AlCu3S4 (I-42m), uniaxially strained by +1.5% along [001] by PBEsol+DMFT => largest lasting moment of a d shell in the paramagnet 0.035 μB, largest instantaneous moment of a d shell 0.486 μB, mass enhancement of the quasiparticles 1.033
Fe2P (I4/mcm) by WC => density of states within about 0.2 eV of the Fermi level 0.667 states/eV per atom, spin polarisation near the Fermi level -34.14 %, largest spin moment on one atom 1.510 μB [measured: Fe2P (P-62m): ordered moment 2.2 μB (for Fe, the largest, at the site with five P neighbours, by neutron diffraction)]
FHOZn (R3m), relaxed from the Cm phase by LDA => mean electronic relative permittivity 2.742, long-wavelength refractive index (mean over directions) 1.656, birefringence (extraordinary less ordinary index) -0.082
CdSe (R3m) by r²SCAN => volume 28.9 Å³/atom [measured: CdSe (P63mc): volume 28.05 Å³/atom (diffraction)]
Al3La2Pt (R-3m), under 0.5 GPa by HSE => theoretical band gap 0.00 eV
Ir2CdAl (P4/mmm) by BLYP => density of states within about 0.2 eV of the Fermi level 0.452 states/eV per atom, mean Fermi velocity 5.930 10⁵ m/s
AsCd2O6Y (R3) by HSE => theoretical smallest direct gap 3.538 eV
Mg3VRh4 (P4/mmm) by MACE-MPA-0 (machine-learned potential) (remark: without LO-TO splitting) => highest zone-center phonon 315 cm-1